Computed values

When a neutral Bi vacancy (site 1 of 2) in Bi2SbSe3 (space group P-3m1) (36-atom cell) is calculated with HSE06+D3(BJ), the calculated widest band gap in the vicinity of the Fermi level is 0.210 eV and the calculated E_gap (HOMO-LUMO) is 0.000 eV.

We ran HSE06 hybrid DFT on a neutral xenon interstitial (Xeᵢ) in CaFeSbO₅ (space group C2/c) (32-atom simulation cell) and found that its calculated widest band gap in the vicinity of the Fermi level is 3.633 eV, its calculated E_gap (HOMO-LUMO) is 3.633 eV, its net spin magnetic moment per cell is 0.000 μB and its largest local magnetic moment (spin contribution) is 4.022 μB.

We ran DFT (PBEsol) on bismuth replacing lead (Bi_Pb) (site 1 of 2) in NaScPb₂O₆ (space group R3) (1 in every 6 substituted) and found that its calculated widest band gap in the vicinity of the Fermi level is 0.732 eV and its calculated E_gap (HOMO-LUMO) is 0.000 eV.

We ran B1WC on S substituting for O (4-fold site) in Ba2CaMoO6 (space group C2/m) (1 in 18) and found that its calculated widest band gap in the vicinity of the Fermi level is 2.669 eV and its calculated E_gap (HOMO-LUMO) is 2.669 eV.

When a neutral iodine monovacancy (V_I) (2-fold site) in Zn₃PBrI₂ (space group Pm) (28-atom simulation cell) is calculated with HSE06 hybrid DFT, the calculated widest band gap in the vicinity of the Fermi level is 1.434 eV, the calculated E_gap (HOMO-LUMO) is 0.885 eV, the net spin magnetic moment per cell is 1 μB and the largest local magnetic moment (spin contribution) is 0.246 μB.

We ran DFT (PBEsol) on a neutral gallium monovacancy (V_Ga) (site 5 of 5) in ordered GaP₀.₁₂₅As₀.₈₇₅ (space group Pmm2) (32-atom simulation cell) and found that its calculated widest band gap in the vicinity of the Fermi level is 0.240 eV and its calculated E_gap (HOMO-LUMO) is 0.000 eV.

We ran HSE06 hybrid DFT on neutral sulfur on the bismuth site (S_Bi) (3-fold site) in a sheet of ordered BiSbS₁.₅Se₁.₅ (30-atom simulation cell) and found that its calculated widest band gap in the vicinity of the Fermi level is 1.171 eV, its calculated E_gap (HOMO-LUMO) is 1.171 eV, its net spin magnetic moment per cell is 1 μB and its largest local magnetic moment (spin contribution) is 0.262 μB.

When copper replacing germanium (Cu_Ge) (4-fold site) in titanite-type CaGe₂O₅ (space group C2/c) (1 in every 8 substituted) is calculated with DFT (PBEsol), the calculated widest band gap in the vicinity of the Fermi level is 1.941 eV and the calculated E_gap (HOMO-LUMO) is 0.203 eV.

When ordered Cs₁.₅Li₁.₅As (space group R3̄m) is calculated with HSE06 hybrid DFT, the calculated widest band gap in the vicinity of the Fermi level is 1.708 eV and the calculated E_gap (HOMO-LUMO) is 1.708 eV.

As measured, ZnSnAs2 (I-42d) has a band gap of 0.7 eV (polycrystal, thermal gap from Arrhenius slope of high-temperature conductivity). When chalcopyrite ZnSnAs2 (space group I-42d) is calculated with r2SCAN meta-GGA, the calculated widest band gap in the vicinity of the Fermi level is 0.312 eV and the calculated E_gap (HOMO-LUMO) is 0.312 eV.

We ran HSE06 hybrid DFT on ordered In₀.₂₅Al₀.₇₅P (space group P4̄m2) and found that its calculated widest band gap in the vicinity of the Fermi level is 2.226 eV and its calculated E_gap (HOMO-LUMO) is 2.226 eV.

When ordered Hf₀.₂₅Zr₀.₇₅O₂ (space group I4̄2m) is calculated with DD-r2SCANH, the calculated widest band gap in the vicinity of the Fermi level is 6.348 eV and the calculated E_gap (HOMO-LUMO) is 6.348 eV.

We ran revTPSS on Ba₃TiSn₂O₉ (space group P3̄m1) and found that its calculated widest band gap in the vicinity of the Fermi level is 2.832 eV and its calculated E_gap (HOMO-LUMO) is 2.832 eV.

We ran DD-r2SCANH on arsenic replacing phosphorus (As_P) in RbK₂P (space group Fm3̄m) (1 in every 8 substituted) and found that its calculated widest band gap in the vicinity of the Fermi level is 2.298 eV and its calculated E_gap (HOMO-LUMO) is 2.298 eV.

We ran r2SCAN meta-GGA on a neutral F vacancy in ScOF (space group Fddd) (48-atom cell) and found that its calculated widest band gap in the vicinity of the Fermi level is 3.892 eV and its calculated E_gap (HOMO-LUMO) is 0.959 eV.

We ran HSE06 hybrid DFT on neutral indium on the aluminum site (In_Al) in CuInAl₄O₈ (space group F4̄3m) (56-atom simulation cell) and found that its calculated widest band gap in the vicinity of the Fermi level is 1.747 eV and its calculated E_gap (HOMO-LUMO) is 1.747 eV.